DFT results

Crystal & Symmetry & System & Method & Remark & Result & experimental value \\
\hline
orthorhombic Ge3Si5 & No. 25 & antimony substitutional on germanium (site 2 of 2), 1-in-12 doping, with +1.5% equibiaxial strain parallel to (001) & GFN1-xTB (tight binding) & - & computed energy of the lowest unoccupied state relative to the highest occupied state 0.000 eV & - \\
monoclinic CoCrSi2(001) slab & No. 4 & 4.5 Å thick film & PBEsol & - & computed energy band gap 0.00 eV & - \\
ZrSSe & P3m1 & sheet, 2 layers & vdW-DF-C09 & - & computed smallest direct gap 1.084 eV & - \\
monoclinic LiNa3S6 & No. 8 & - & PBEsol & doubtful & hole conductivity effective mass (directional harmonic mean) 1.569 mₑ & - \\
WSeS & C2/m & As substituting for S (site 1 of 2), 1 in 8 & PBE+D3(BJ) & - & computed largest gap near EF 0.670 eV; computed energy of the lowest unoccupied state relative to the highest occupied state 0.000 eV & WSeS (P3m1): optical gap = 1.9 eV (film, 1 layer, 0 K, photoluminescence) \\
In2BrI & Amm2 & (010) surface, 11.6 Å film & PBEsol & - & IP 4.95 eV & - \\
trigonal CoNiTe4 & No. 164 & - & PBE & - & mean atomic volume 23.1 A^3/atom & - \\
CoNi4Si10 & Immm & Cu substituting for Ni (site 1 of 2), 12.5% Cu & r2SCAN & - & density of electronic states g(E) within roughly 0.4 eV on either side of the Fermi level 0.221 states/eV per atom & - \\
monoclinic Mo2Nb2W3 & No. 12 & - & PBE & doubtful: it includes the strain energy of another functional's geometry & E_f -0.02 eV per atom & - \\
β-LiAl & Fd-3m & (110) surface, 8.9 Å film & r2SCAN & doubtful: it includes the strain energy of another functional's geometry & surface energy σ 0.83 J/m2 & - \\
trigonal In2SSe & No. 164 & 2D sheet, number of layers: 3 & PBE & doubtful & IP 5.97 eV & - \\
GeBiSbTe4 & R3m & sheet, 2 layers & rev-vdW-DF2 & doubtful & EA 4.44 eV & - \\
orthorhombic GeO4Ti(010) slab & No. 65 & 16.3 Å thick film & BLYP & - & IP 7.27 eV & - \\
orthorhombic GeMoSi3W(010) slab & No. 38 & 4.6 Å thick film & LDA & - & workfunction 4.67 eV & - \\
orthorhombic F4MgZn & No. 65 & neutral magnesium vacancy, biaxial ε∥ = -2% on (001) ≡ {001}_tet, 24 atoms/cell & PBE+D3 & doubtful & total spin magnetic moment of the cell 2 Bohr magnetons & - \\
YAlO3 & R-3c & (11-20) surface, 7.9 Å film & PBEsol & - & average nearest-neighbour interatomic distance 1.933 Å; z_max − z_min of the slab's atomic positions 7.142 Å; shortest interatomic contact 1.829 Å & - \\